Computed values

At the HISS level, TaVMo2 in Cmmm shows a calculated band gap of 0.00 eV.
At the HSE06+D3(BJ) level, SSe7Ti3W in P3m1, trigonal (cell parameters taken from WMo3SSe7) (remark: doubtful) shows a calculated band gap of 0.27 eV.
At the PBE0 level, S2Se3TeZn6 in P3m1, trigonal shows a calculated band gap of 2.00 eV.
At the HSE06 hybrid DFT level, CdO6PbSb2 in R3, rhombohedral shows a calculated band gap of 2.32 eV.
According to HSE06 hybrid DFT, Co2In3Nb3 in P-62m, hexagonal has a calculated band gap of 0.00 eV.
At the HSE06 hybrid DFT level, BiSbSc2Ti2 in I4mm, tetragonal shows a calculated band gap of 0.00 eV.
According to HSE06 hybrid DFT, SnS2 in Fd-3m (-1.2% uniaxial strain along [001]) has a calculated band gap of 2.08 eV. In the lab, unstrained SnS2 (P-3m1) shows a band gap of 2.17 eV.
At the DD-PBE0+SOC level, MgZn5Te6 in P3m1 shows a calculated band gap of 1.87 eV.
According to HSE06 hybrid DFT, In2SiS in R-3m has a calculated band gap of 0.00 eV.
At the r2SCAN meta-GGA level, CaF5Pd in C2/c, monoclinic shows a calculated band gap of 0.00 eV.
At the AM05 level, Al2GaP3 in Imm2, orthorhombic ((001) in-plane biaxial strain of +2%) shows a calculated band gap of 1.32 eV.
At the HSE06 hybrid DFT level, AgNi6Sb in P-6m2, hexagonal shows a calculated band gap of 0.00 eV.
According to DFT (PBEsol), AlLiO6Sn2 in R3, rhombohedral has a calculated band gap of 2.50 eV.
At the evGW@r²SCAN level, CaF4Sr in Cmmm, orthorhombic shows a calculated band gap of 11.55 eV.
At the SG4 level, fluorite-type SrCl2 in Fm-3m (-2.4% uniaxial strain along [110], other dimensions held) shows a calculated band gap of 5.37 eV. Experimentally, unstrained SrCl2 (Fm-3m) has a band gap of 7.5 eV (Cl K and L2).
At the HSE06 hybrid DFT level, LaPtNiSi in R3m (on the lattice of LaPtNiAl) shows a calculated band gap of 0.00 eV.